Calculated properties

Zn2V3MnO8 (space group R-3m), -0.75% biaxial strain in the (0001) plane
functional: GGA-PBEsol
lattice constant a: 5.778 Å
lattice constant c: 14.97 Å
density: 5.370 g/cm³
mean distance to the nearest neighbour: 1.964 Å
shortest distance from V to its first shell of neighbours: 1.994 Å
longest distance from V to its first shell of neighbours: 2.004 Å

Y4Pt3Ga (space group Pmm2)
functional: r²SCAN
lattice constant a: 3.817 Å
lattice constant b: 4.413 Å
lattice constant c: 10.68 Å
density: 9.326 g/cm³
mean distance to the nearest neighbour: 2.868 Å
shortest distance from Ga to its first shell of neighbours: 2.755 Å

ordered AlP0.4As0.6 (space group I-4m2)
functional: HSE
lattice constant a: 3.956 Å
lattice constant c: 27.94 Å
density: 3.202 g/cm³
mean distance to the nearest neighbour: 2.416 Å
shortest distance from Al to its first shell of neighbours: 2.388 Å
longest distance from Al to its first shell of neighbours: 2.445 Å

orthorhombic Bi2Se3, -1.5% uniaxial strain along [010]
functional: r²SCAN
lattice constant a: 12.43 Å
lattice constant b: 4.074 Å
lattice constant c: 11.68 Å
density: 7.353 g/cm³
mean distance to the nearest neighbour: 2.766 Å
shortest distance from Se to its first shell of neighbours: 2.716 Å
lab value: Bi2Se3 (Pnma): a = 11.83, b = 4.09, c = 11.62 Å (diffraction, on the paper's own axes); unstrained Bi2Se3 (tetradymite, R-3m): density = 7.51 g/cm³

Ga2Si2O7 (space group C2/m), -3.6% uniaxial strain along [001]
functional: r²SCAN
lattice constant a: 6.290 Å
lattice constant b: 8.231 Å
lattice constant c: 4.500 Å
density: 4.521 g/cm³
mean distance to the nearest neighbour: 1.672 Å
shortest distance from Si to its first shell of neighbours: 1.582 Å

ZrNb2Pt (space group Ama2), at 3 GPa
functional: r²SCAN
lattice constant a: 5.219 Å
lattice constant b: 7.413 Å
lattice constant c: 7.385 Å
density: 10.97 g/cm³
mean distance to the nearest neighbour: 2.678 Å
shortest distance from Zr to its first shell of neighbours: 2.595 Å

AlB2N3 (space group P-3m1)
functional: r2SCAN+D3(BJ)
lattice constant a: 2.709 Å
lattice constant c: 20.82 Å
density: 2.275 g/cm³
mean distance to the nearest neighbour: 1.586 Å

Ag3InAl2Se6 (space group I-4), at 2 GPa
functional: r²SCAN
lattice constant a: 5.990 Å
lattice constant c: 33.27 Å
density: 5.376 g/cm³
mean distance to the nearest neighbour: 2.455 Å
shortest distance from In to its first shell of neighbours: 2.578 Å
longest distance from In to its first shell of neighbours: 2.579 Å